crystal, symmetry, case, method, remark, result, experimental value
Ga3AlN4, Pm, -1% biaxial strain in the (001) plane, HSE06@PBE, -, theoretical Eg^dir 3.834 eV, "Ga3AlN4 (alloy, P63mc): band gap = 3.95 eV (film, 106 nm, 300 K, spectroscopic ellipsometry)"
F6 Ge1 K2, P-3m1, +0.75% [0001] uniaxial strain, PBEsol, -, volume 14.2 Å3/atom, unstrained F6 Ge1 K2 (P-3m1): volume = 14.13 Å³/atom (diffraction)
Ba2 O6 Sn1 Ti1, P4/mmm, "uniaxially strained by +2.4% along [001], zero transverse strain", r2SCAN, doubtful, effective mass of electrons 0.73 m_0, -
hexagonal-diamond Ge, P63/mmc, (10-10) in-plane biaxial strain of -2.4%, MACE-MPA-0+D3(BJ) (machine-learned potential), -, lowest zone-centre optic mode frequency (negative when imaginary) 70.79 cm-1, -
Ge1 Se2, Ibam, lattice parameters set to SiSe2 values, PBE+D3(BJ), -, theoretical Eg^dir 0.735 eV, unstrained Ge1 Se2 (P21/c): band gap = 2.5 eV (crystalline)
Se4 Te2 Ti3, P-3m1, lattice parameters set to Hf3Se4Te2 values, LAK, doubtful, density of states within about 0.2 eV of the Fermi energy 0.276 states/eV per atom, -
Pb6 Se1 Te5, C2/m, (100) in-plane biaxial strain of +1.2%, PBE, -, volume 34.8 Å3/atom, -
BaCaTi2O6, Imm2, -, rigid-ion Morse (force field), doubtful; without LO-TO splitting, highest-frequency Γ mode without LO–TO splitting 847 cm-1, -
N4 Sn3, I-43d, 15 GPa, rSCAN, -, theoretical energy gap 1.38 eV, "N4 Sn3 (γ, spinel, Fd-3m) at ambient pressure: band gap = 1.6 eV (direct, approximate)"
N4 Si2 Zr1, Pm, -3.6% [010] uniaxial strain, PBE, -, longest Zr bond length in the first coordination shell 2.127 Å; strain averaged over the two transverse directions 0.659 %, -
Ba1 O6 Sr1 Ti2, Cm, "under biaxial strain of +2% in the (001) plane, other dimensions fixed", MACE-MPA-0+D3(BJ) (machine-learned potential), -, E(ε) − E(0) 8.044 meV/atom; mean in-plane stress σ∥ (positive = tensile) 4.696 GPa, -
Hf2 O6 Sn1 Sr1, P4/mmm, -, MACE-MPA-0 (machine-learned potential), -, shear modulus (VRH average) 74.97 GPa; aggregate Young's modulus Y (VRH) 195.6 GPa; elastic modulus C11 324.3 GPa; elastic modulus C12 89.64 GPa; elastic modulus C13 87.65 GPa; elastic modulus C33 325.4 GPa, -